We ran r²SCAN+D3(BJ) on orthorhombic Sb$_2$Se$_3$ and found that its cell parameter a is 12.00 Å, its b lattice parameter is 3.984 Å and its unit-cell parameter c is 11.55 Å. Experiment gives it a = 11.741, b = 3.962, c = 11.585 Å (orthorhombic, 40 K, Pnma setting, powder XRD, on the paper's own axes). We ran r2SCAN on hexagonal PdBaP (P6$_3$/mmc, no. 194) and found that its formation enthalpy is -1.1 eV per atom. We ran LDA+U on the (101) surface of Rb2VF2Br4 (I4/mmm) (11.6 Å film) and found that its electron affinity χ is 4.9 eV. We ran HLE17 on rhombohedral Al$_8$Mn$_5$ (R3m, no. 160) and found that its electronic density of states near the Fermi level (within about 0.4 eV) is 0.512 states/eV per atom, its spin polarization near the Fermi level is -34.63 % and its largest local spin magnetic moment μ$_{spin}$ is 3.075 μ_B. We ran HISS on the (101) surface of Cu2CoBr4 (I-42m) (14.8 Å film) and found that its calculated electronic band gap is 3.7 eV. We ran PBEsol on a (100)-oriented tetragonal Ga$_2$AgRh$_2$ surface (P4/mbm, no. 127) (thickness t = 14.2 Å) and found that its electronic density of states near the Fermi level (within about 0.2 eV) is 0.428 states/eV per atom. We ran HSEsol on a (0001)-oriented hexagonal Ru$_2$Mo surface (P6$_3$/mmc, no. 194) (thickness t = 6.5 Å) and found that its electronic density of states near the Fermi level (within about 0.2 eV) is 0.886 states/eV per atom. We ran r2SCAN on orthorhombic Bi$_2$ZnRa$_2$ (Ibam, no. 72) and found that its directionally averaged hole effective mass (harmonic mean) is 0.368 m_0. We ran r2SCAN on Pb substituting for Nb in β-Nb2C (P-31m) (1 in 18) and found that its electronic density of states near the Fermi level (within about 0.4 eV) is 0.441 states/eV per atom. We ran PBEsol on a neutral $\mathrm{C_{i}}$ center in monoclinic Ni$_4$Pd$_3$IrSi$_8$ (Cm, no. 8) (periodic cell with 32 atoms) and found that its electronic density of states near the Fermi level (within about 0.4 eV) is 0.306 states/eV per atom. When Cs2RbTcO4 (I-42m) is calculated with TPSSh, the calculated electronic band gap is 1.8 eV. When a (001)-oriented tetragonal CoTi$_2$ surface (I4/mmm, no. 139) (thickness t = 9.5 Å) is calculated with HSE06 (remark: doubtful), the E$_{vac}$ − E$_F$ is 4.0 eV. We ran r2SCAN on the (100) surface of In2Ga2AlSb5 (I-4m2) (8.9 Å film) and found that its calculated direct band gap is 0.855 eV. We ran LDA on tetragonal In$_2$Cu$_4$TiMg (P4/mmm, no. 123) and found that its electronic density of states near the Fermi level (within about 0.4 eV) is 0.354 states/eV per atom. We ran PBEsol on the (11-20) surface of InCrO2 (R-3m) (4.5 Å film) and found that its E$_{vac}$ − E$_F$ is 3.6 eV. We ran HSE06 on cubic Fe$_4$LaSr$_3$O$_{12}$ (Im$\bar{3}$m, no. 229) (remark: doubtful) and found that its spin polarization near the Fermi level is 99.98 %. When beta-Mo$_2$ZrO$_8$ is calculated with B3PW91, the calculated electronic band gap is 4.6 eV. When a (010)-oriented orthorhombic Hg$_4$MgSeTe$_4$ surface (Imm2, no. 44) (thickness t = 9.1 Å) is calculated with mBEEF (remark: doubtful: the cells may differ in a second way, such as a distortion that only some of them made, so their differences needn't come from the stated change), the calculated direct band gap is 0.735 eV. When Ti substituting for Y (site 2 of 2) in CaY2ZrP4 (P2/m) (1 in 8) is calculated with HSE06, the substitutional energy is 0.9 eV. We ran r²SCAN+rVV10 on monoclinic Al$_2$ScAg$_3$O$_6$ (C2/m, no. 12) and found that its median optical transition energy is 5.465 eV. We ran HSE06 on Si5GeSn4 (C2) and found that its calculated maximum gap around the Fermi energy is 0.530 eV and its calculated ε(lowest unoccupied) − ε(highest occupied) is 0.530 eV. When Ge substituting for Ga (next to 1 Ga and 3 Pt) in Y3PtGa3 (P-1) (1 in 12) is calculated with r²SCAN+SOC (remark: doubtful: it includes the strain energy of another functional's geometry), the substitutional energy is -0.2 eV. When a neutral $\mathrm{V_{F}}$ center in tetragonal AuCaF$_4$ (I4/mcm, no. 140) (periodic cell with 24 atoms) is calculated with r²SCAN+D3(BJ)-ATM+SOC (remark: doubtful: the average over energy may be far from the value at the Fermi level itself, and can even change the other way), the electronic density of states near the Fermi level (within about 0.4 eV) is 0.345 states/eV per atom. We ran PBEsol on a neutral Cd-on-Pb antisite in Pb2CdSe2Te (P-3m1) (24-atom cell, from the pure elements) and found that its formation energy is 0.2 eV. We ran HSE06 on Rh substituting for Co in CoSn2 (I4/mcm) (1 in 8) and found that its substitutional energy is -2.0 eV. When a neutral $\mathrm{V_{Y}}$ center in tetragonal Ni$_2$YB$_2$C (I4/mmm, no. 139) (periodic cell with 30 atoms) is calculated with r2SCAN, the electronic density of states near the Fermi level (within about 0.4 eV) is 0.319 states/eV per atom. When a neutral Al vacancy (V_Al) (next to 8 Al, 2 Cu and 2 Ta) in Al₈CuMoTa (Cm) (33-atom simulation cell) is calculated with HSE06, the electronic density of states near the Fermi level (within about 0.4 eV) is 0.238 states/eV per atom. We ran HSEsol on a sheet of AcFBrI (R3m) (1 layer) and found that its average electron effective mass is 0.52 m_0. When a neutral Y vacancy in YRuIrSi2 (I-4m2) (25-atom cell) is calculated with HSE12s, the electronic density of states near the Fermi level (within about 0.4 eV) is 0.315 states/eV per atom. When tetragonal HgZnCdMgS$_4$ (I$\bar{4}$, no. 82) is calculated with r2SCAN, the VRH shear modulus G is 21.10 GPa, the Young's modulus (Voigt–Reuss–Hill average) is 57.04 GPa, the maximum zone-centre vibrational frequency of the computational cell is 351.9 1/cm, the ν (Hill average) is 0.352, the polycrystalline longitudinal sound velocity is 4.409 km/s and the polycrystalline transverse sound velocity is 2.109 km/s. We ran PBEsol on BaPdCuGa2 (P4/nmm) (remark: without LO-TO splitting) and found that its highest-frequency Γ mode without LO–TO splitting is 202 1/cm. We ran PET-OMat-S (machine-learned potential) on monoclinic SnC$_4$Si$_7$ (Cm, no. 8) and found that its formation enthalpy is 0.4 eV per atom.